DFT results

chalcopyrite CuInSe2 (space group I-42d) | DFT (LDA) | atomic volume 24 Å3/atom; vs lab value: volume 24.29 Å³/atom (diffraction)